Calculated properties

When Bi5SbTe9 (P3m1) is calculated with DSH+SOC (remark: doubtful: the k-points may have missed a band edge, or a crossing of bands), the calculated largest eigenvalue gap in the neighborhood of the Fermi level is 0.318 eV and the calculated E_gap (HOMO-LUMO) is 0.318 eV.
When a tantalum dopant on a niobium site (3-fold site) in Nb₄Ba₅O₁₅ (No. 164) (1 in 4) is calculated with DFT-HSE06, the calculated largest eigenvalue gap in the neighborhood of the Fermi level is 4.062 eV and the calculated E_gap (HOMO-LUMO) is 4.062 eV. As measured, Nb4Ba5O15 (P-3m1) has an optical gap of 3.91 eV (at an unstated temperature, from the onset of diffuse reflectance, on a powder).
We ran AM05 on a neutral Cs vacancy (8-fold site) in Cs3CdCl5 (I4/mcm) (36-atom cell) (remark: doubtful: the moment doesn't fit the electron count, so bands are partly filled on this k-mesh) and found that its calculated largest eigenvalue gap in the neighborhood of the Fermi level is 4.176 eV and its calculated E_gap (HOMO-LUMO) is 0.000 eV.
We ran MACE-MPA-0 (machine-learned potential) on the (11-20) surface of SrZn3 (R-3m) (6.5 Å film) and found that its surface energy per unit area is 0.72 J/m^2.
We ran MACE-MPA-0+D3(BJ) (machine-learned potential) on the neutral hafnium vacancy in ordered Hf₀.₅Ti₀.₅SiO₄ (No. 21) (48-atom cell, from the pure elements) and found that its E_f is 14.87 eV.
We ran r2SCAN+rVV10 on Al substituting for Ge (site 1 of 2) in Ge2BiGaTe5 (R3m) (12.5% Al) and found that its lattice parameter a is 4.171 angstrom, its c lattice constant is 51.97 angstrom, its mean distance between the dopant and its 3 nearest neighbours is 2.724 angstrom and its relative change in volume per atom is -0.676 %.
We ran SG4 on an AuYO₂(112̄0) slab (No. 166) (12.4 Å film) and found that its IP is 4.21 eV.
We ran DFT-r2SCAN on the neutral gallium vacancy in GaSrSi (No. 109) (30-atom cell, from the pure elements) and found that its E_f is 0.98 eV.
We ran DFT (LDA) on Ni₈Y₃La (No. 8) and found that its electronic density of states near the Fermi level (within about 0.4 eV) is 0.671 states/eV per atom.
We ran DFT (LDA) on a Pt₂YMg(110) slab (No. 225) (4.7 Å film) and found that its calculated E_gap is 0.00 eV.
We ran PET-OMat-S (machine-learned potential) on the (001) surface of AgCuAu2Sn2 (Immm) (20.3 Å film) and found that its surface energy per unit area is 0.54 J/m^2.
We ran DFT-r2SCAN on CeNiAlSi3 (Cmcm) and found that its energy of mixing ΔE_mix (reference states: CeNiAl₄ and CeNiSi₄, both in space group Cmcm) is -12.69 meV atom⁻¹.
We ran r2SCAN+SOC on the (110) surface of Sr3CaZn2 (P4/mmm) (10.9 Å film) and found that its work function φ is 2.72 eV.
We ran r2SCAN+rVV10 on a neutral lead-on-selenium antisite (site 1 of 3) in ordered Pb₂CdSe₂.₅Te₀.₅ (No. 164) (36-atom cell, from the pure elements) and found that its E_f is 2.71 eV.
We ran SevenNet-l3i5 (machine-learned potential) on a HgCs₄P₂(112̄0) slab (No. 166) (12.2 Å film) and found that its surface energy per unit area is 0.07 J/m^2.
We ran SOGGA on the neutral phosphorus vacancy (next to 3 Pt) in PdPtLa₂P₂ (No. 187) (24-atom cell, from the pure elements) (remark: doubtful: it includes the strain energy of another functional's geometry) and found that its E_f is 3.50 eV.